DFT results

Formula & Symmetry & System & Theory & Remark & Result & experiment \\
\hline
ordered Hf$_{0.5}$Ti$_{1.5}$Al & P-3m1 & substitutional gallium impurity at the aluminum site, 1 out of 12 & r2SCAN+rVV10 & - & electronic DOS in a window of about ±0.4 eV centered on the Fermi energy 0.918 states/eV per atom & - \\
ordered Sn$_{0.3125}$Ge$_{0.4375}$Si$_{0.25}$ & P3m1 & substitutional aluminum impurity at the tin site (next to 3 Si and 1 Sn), 1 out of 15 & r2SCAN+rVV10 & doubtful & total spin magnetic moment of the cell 0.269 μ_B; largest single-site spin moment (m$_{max}$) 0.023 μ_B & - \\
Cu1 Mg1 Ni1 Sc1 & F-43m & substitutional cadmium impurity at the scandium site, 1 out of 8 & MACE-MPA-0 (machine-learned potential) & - & substitution energy 1.07 eV & - \\
Ba3Zn2Ge4 & C2/m & (001) surface, 8.9 Å film & r²SCAN & - & surface energy σ 0.72 J/m^2 & - \\
C1 Ge2 Si3 & P3m1 & substitutional antimony impurity at the germanium site (site 1 of 2), 1 out of 8 & PBEsol & - & electronic DOS in a window of about ±0.4 eV centered on the Fermi energy 0.181 states/eV per atom & - \\
Sc5 Si2 Te2 & - & thin (001)-oriented layer, film thickness ~11 Å, plane indexed on the ordered lattice, La replacing the outermost Sc atoms & PBEsol & - & mean NN distance 2.737 Å; vertical distance between the top and bottom atoms 10.38 Å; separation between a replacement atom and the closest atom in the rest of the thin film 2.841 Å & - \\
ordered ZnS$_{0.25}$Se$_{0.5}$Te$_{0.25}$ & R3m & - & r2SCAN+D3(BJ) & - & hole effective mass m$_h$* harmonically averaged over directions 0.303 m₀ & - \\
Al5 Ru1 Sc1 & P4/mmm & - & PBEsol & - & electronic DOS in a window of about ±0.4 eV centered on the Fermi energy 0.377 states/eV per atom & - \\
As4 La1 Y3 & Cmmm & neutral vacancy on the arsenic sublattice (next to 2 La and 4 Y), 48-atom cell, μ$_i$ = μ$_i$(pure element) & LDA & doubtful: it includes the strain energy of another functional's geometry & formation energy E$_f$ 3.40 eV & - \\
pseudobrookite-type Al$_2$TiO$_5$ & - & substitutional ruthenium impurity at the titanium site, x_Ru = 16.7% & HSE06 & - & lattice parameter a 3.603 Å; b-axis length 9.352 Å; length of lattice vector c 9.635 Å; ⟨d$_{NN}$⟩ (dopant site, 6-fold coordination) 1.980 Å; relative change in volume per atom 0.452 % & - \\
ordered Cd$_2$Si$_{0.5}$Ge$_{0.5}$Se$_4$ & Amm2 & - & GAM & - & median photon energy of the optical transitions 4.834 eV & - \\
Al7 As6 N1 & R3 & substitutional magnesium impurity at the aluminum site (site 1 of 3), 1 out of 21 & AK13 & - & largest single-site spin moment (m$_{max}$) 0.069 μ_B & - \\
antipolar orthorhombic ZrO$_2$ & - & (010) facet, 5.0-Å-thick slab & HISS & - & computed E$_g$^dir 6.018 eV & bulk ZrO2 (monoclinic, P21/c): smallest direct gap = 5.3 eV (electron energy loss spectroscopy) \\
ordered PbSe$_{0.75}$Te$_{0.25}$ & C2/m & - & HSE06 & - & lattice parameter a 4.426 Å; b-axis length 7.671 Å; length of lattice vector c 14.67 Å & - \\
ordered BaIrSn$_{0.5}$Si$_{0.5}$ & P4mm & neutral vacancy on the iridium sublattice, 24-atom supercell & OFR2 & - & electronic DOS in a window of about ±0.4 eV centered on the Fermi energy 0.606 states/eV per atom & - \\
Y2Hf2N3 & C2/m & - & r²SCAN & - & electronic DOS in a window of about ±0.4 eV centered on the Fermi energy 0.337 states/eV per atom & - \\
Sb3 Te2 & R-3m & (10-11) facet, 10.9-Å-thick slab & vdW-DF-C09 & - & work function 4.69 eV & - \\
Ge3 Nb4 Ti1 & I4/mcm & (101) facet, 9.0-Å-thick slab & r²SCAN & - & work function 4.12 eV & - \\
Mo1 V1 & - & thin (001)-oriented layer, roughly 12 Å in thickness, a {100} face of the cubic parent, outermost molybdenum substituted with rhenium & r²SCAN & - & work function 4.18 eV & - \\
Ga12 Pt1 Y4 & Im-3m & substitutional aluminum impurity at the gallium site (9-fold site), 1 out of 24 & r²SCAN & - & electronic DOS in a window of about ±0.4 eV centered on the Fermi energy 0.226 states/eV per atom & - \\
Ag5 Au6 Ge1 & Immm & neutral silver-on-gold antisite (next to 6 Ag, 4 Au and 2 Ge), 36-atom cell, μ$_i$ = μ$_i$(pure element) & PBEsol & - & formation energy E$_f$ 0.04 eV & - \\
Cu2 Pd1 Ti2 Zn2 & R-3m & neutral palladium-on-zinc antisite, 28-atom supercell & r2SCAN+D3(BJ) & - & electronic DOS in a window of about ±0.4 eV centered on the Fermi energy 0.525 states/eV per atom; electron spin polarization in an energy window around E$_F$ -0.02 %; total spin magnetic moment of the cell 4.802 μ_B; largest single-site spin moment (m$_{max}$) 0.597 μ_B & - \\
Rh4 Ru1 & R-3m & (10-11) facet, 6.9-Å-thick slab & OFR2 & - & electronic DOS in a window of about ±0.2 eV centered on the Fermi energy 1.468 states/eV per atom & - \\
ordered MoVS$_{3.5}$Te$_{0.5}$ & P3m1 & neutral vacancy on the molybdenum sublattice (6-fold site), 36-atom supercell & HISS & - & total spin magnetic moment of the cell 6.008 μ_B; largest single-site spin moment (m$_{max}$) 1.209 μ_B & - \\
Ca1 Ir2 Sc1 Ta1 & I-4m2 & (100) facet, 8.7-Å-thick slab & r2SCAN+rVV10 & - & surface energy σ 1.80 J/m^2 & - \\
Bi1 P2 Sc3 & P6$_3$/mmc & neutral scandium-on-bismuth antisite, 36-atom cell, μ$_i$ = μ$_i$(pure element) & HSE06 & doubtful: it includes the strain energy of another functional's geometry & formation energy E$_f$ 2.71 eV & - \\
Pd3 Te2 & Cmcm & (110) facet, 7.4-Å-thick slab & PBEsol & - & work function 4.68 eV & - \\
Cd1 Li1 Rb1 S2 & C2/m & - & r²SCAN & - & E$_{form}$ -1.24 eV per atom & - \\
Sr2In2O5 & C2/m & - & HSE06 & - & average volume per atom 14.7 Å³/atom & Sr2In2O5 (Ima2): volume = 15.46 Å³/atom (diffraction) \\
H2 I1 Na3 & - & thin (100)-oriented layer, film thickness ~9 Å, plane indexed on the ordered lattice, K replacing the outermost Na atoms & r²SCAN & - & electron affinity χ 0.55 eV & - \\
Bi1 Ca5 Ir2 & Fmmm & neutral iridium-on-calcium antisite (14-fold site), 32-atom cell, μ$_i$ = μ$_i$(pure element) & LDA & doubtful: it includes the strain energy of another functional's geometry & formation energy E$_f$ 1.97 eV & - \\
As1 Bi1 Rh2 & P2$_1$/c & - & r²SCAN & - & E$_{form}$ -0.37 eV per atom & - \\